Crystal, Symmetry, Case, Method, Remark, Result, measured
Lu3NiGa2In3, P-62m, -, PET-OMat-S (machine-learned potential), -, volume 20.9 Å³/atom, -
tetragonal WCo3Al2, "P4/mmm, no. 123", -, HSE06, doubtful: it includes the strain energy of another functional's geometry, E_form -0.14 eV per atom, -
tetragonal Ti3MoRh2(110) surface, "P4/mmm, no. 123", 4.4 Å slab, PBEsol, -, E_vac − EF 4.42 eV, -
monoclinic Tl2ReCl2Br4(110) surface, "C2/m, no. 12", 11.5 Å slab, HSE06, not the ground state, γ_surf 0.03 J m⁻², -
monoclinic Ba2ThAg2Se5(100) surface, "C2/m, no. 12", 19.0 Å slab, HSE03, -, valence band maximum below the vacuum level 4.62 eV, -
monoclinic Sn5Ge3Te4, "Cm, no. 8", -, rVV10, -, E_form 0.02 eV per atom, -
tetragonal Ti2Rh, "I4/mmm, no. 139", -, vdW-DF-cx, doubtful: it includes the strain energy of another functional's geometry, E_form -0.65 eV per atom, -
TaRu2Ge, -, "(100) film, about 8 Å thick (on the ordered crystal's own axes), with Fe for the outermost Ru", r²SCAN, -, DOS within ~0.2 eV of EF 0.610 states/eV per atom; DOS spin polarization near EF -10.40 %; largest on-site spin moment 2.550 Bohr magnetons, -
orthorhombic CaTiN2(100) surface, "Pmmn, no. 59", 7.2 Å slab, HSE06, -, computed smallest valence-to-conduction band gap at the same k-point 3.060 eV, -
La2Pt2SbP, P3m1, "neutral Sb-on-P antisite, 24-atom cell", optB88-vdW, -, DOS within ~0.4 eV of EF 0.386 states/eV per atom, -
YRu2GeSi, I4mm, "(100) surface, 6.2 Å film", optB88-vdW, doubtful: it includes the strain energy of another functional's geometry, γ_surf 2.13 J m⁻², -
zinc-blende InP, F-43m, -, PET-OMat-S+D3(BJ) (machine-learned potential), -, E_form -0.19 eV per atom, "formation enthalpy -75 kJ/mol (298 K, thermochemical tables)"